Simulation summary

| Crystal | Symmetry | Case | experiment | Method | Remark | Result |
|---|---|---|---|---|---|---|
| Cd3Se2Te | P-3m1 | - | - | WC | - | volume per atom 23.6 Å³/atom |
| Ba2ZrSnO6 | Fm-3m | - | - | WC | - | average electron effective mass 0.44 m_0 |
| CsGeBr2I | Amm2 | - | - | r²SCAN | - | volume per atom 39.0 Å³/atom |
| Sn3C2Ge | I-4m2 | - | - | PBEsol | doubtful | DOS near E_F (about ±0.2 eV) 0.084 states/eV per atom |
| AgHP2O6 | R32 | - | - | PBE+D3(BJ) | doubtful | DOS near E_F (about ±0.2 eV) 0.118 states/eV per atom |
| Er9Fe10Ge10 | Immm | - | - | PBE | 4f levels left out | calculated k-mesh bandgap (can be wider than the actual bandgap, values under 0.1 eV given as 0) 0.00 eV |
| germanium monosulfide | - | freestanding sheet | - | GLLB-SC | - | calculated band gap 2.98 eV |
| As4S3Se3 | Cm | -1.5% biaxial strain in the (100) plane | - | PBE+D3(BJ) | - | longest As–neighbour distance in the first coordination sphere 2.786 Å; strain perpendicular to the (100) plane 1.020 % |
| cubic barium zirconate | Pm-3m | +2.4% uniaxial strain along [111] | - | revPBE | - | average electron effective mass 0.51 m_0 |
| BaSrGa8 | C2/m | -1% uniaxial strain along [100] | - | PBE | - | unit-cell parameter a 11.63 Å; length of lattice vector b 4.654 Å; unit cell dimension c 9.041 Å; crystallographic density D_x 5.742 g/cc; ⟨d_NN⟩ 2.789 Å; minimum first-shell coordination distance d_min of Ba 3.502 Å |
| Al6As2PSb3 | Cm | +0.75% shear strain between [100] and [010] | - | PBEsol | - | average electron effective mass 0.11 m_0 |
| YIn5N6 | P-3m1 | - | - | r²SCAN | - | volume per atom 13.0 Å³/atom |
| PtSSe | - | freestanding sheet | - | PBEsol | - | formation energy from the elements -0.37 eV/atom |
| MoSO6 | Pmn21 | - | - | LDA | - | calculated band gap 0.00 eV |
| Nb2AsP | Imm2 | - | - | RPBE | - | volume per atom 17.3 Å³/atom |
| tungsten trioxide | P4/nmm | +3% uniaxial strain along [110] | - | PBEsol | doubtful | average strain perpendicular to the loading direction -1.038 % |
| SnSiO4 | R-3m | on the lattice of GeSiO4 | - | PBE | - | ⟨d_NN⟩ 1.605 Å; average Sn-site bond length (4 nearest neighbors) 1.808 Å |
| Ni3Zn4 | C2/m | - | - | MACE-MPA-0 (machine-learned potential) | - | formation energy from the elements -0.02 eV/atom |
| IrPt | C2/m | at 2 GPa | - | PBE | - | volume per atom 15.0 Å³/atom |
| ZrSSe | P3m1 | - | - | PBE+D3(BJ) | - | volume per atom 23.1 Å³/atom |
| Co2Cu2AlGaAs2 | Pm | +1.2% biaxial strain in the (100) plane | - | PBE | - | volume per atom 14.3 Å³/atom |
| β-magnesium arsenide | P-3m1 | +1% biaxial strain in the (10-10) plane | - | PBE | doubtful: the k-points may have missed a band edge, or a crossing of bands | average electron effective mass 0.26 m_0 |
| NbZrTa2Si8 | Amm2 | - | - | PBEsol | - | formation energy from the elements -0.49 eV/atom |
| Mn2AgZn | P4/mmm | - | - | PBE | - | net magnetic moment μ 0.00 μ_B/atom |
| manganese phosphide | Pnma | on the lattice of MnAs | unstrained MnP (Pnma): ordered moment = 1.3 μB (for Mn) | PBEsol | - | DOS near E_F (about ±0.4 eV) 0.663 states/eV per atom; spin polarization near the Fermi level -42.04 %; largest local spin magnetic moment μ_spin 1.743 μB |
| Mo2SSe2Te | P3m1 | +1.5% biaxial strain in the (0001) plane | - | LDA | doubtful: the gap is so narrow that the bands may be inverted | average electron effective mass 0.63 m_0 |
| SRO | Pnma | - | volume = 12.08 Å³/atom (diffraction) | PET-OMat-S (machine-learned potential) | - | volume per atom 12.4 Å³/atom |
| GeZr2O6 | C2 | +0.5% uniaxial strain along [001] | - | mBJ | - | average electron effective mass 1.87 m_0 |
| In3B4As7 | Cm | at 2 GPa | - | rVV10 | - | volume per atom 22.2 Å³/atom |
| ScLuO3 | P3m1 | - | - | WC | - | directional harmonic mean hole mass ⟨1/m_h*⟩⁻¹ 0.854 m_0 |
| Ba2VSbO6 | P4/mmm | - | - | PBEsol | - | elastic constant C13 91.33 GPa; elastic constant C33 271.6 GPa; elastic constant C44 99.88 GPa; largest local spin magnetic moment μ_spin 1.301 μB |
| bismuth telluride | - | freestanding sheet | - | HSE06@PBE | - | electron affinity (EA) 4.15 eV |